WSe₂, freestanding sheet, 2L, θ = 180°, Se atop Se
functional: rev-vdW-DF2
a-axis length: 3.299 Å
mean nearest-neighbor separation: 2.542 Å
thickness t measured between outermost atomic centres: 10.54 Å
distance between the centres of the two layers: 7.171 Å

Pb2HfZrO6 (P4mm), 1 + 1 superlattice
functional: GGA-PBEsol
ΔE_f: -2.61 eV per atom

2H-CuAlO₂ (P6₃/mmc)
functional: GGA-PBEsol
ΔE_f: -2.12 eV per atom

CaCl2-type CaBr2 (Pnnm)
functional: r²SCAN
V/N: 33.1 Å3/atom
measured: volume 32.74 Å³/atom (diffraction)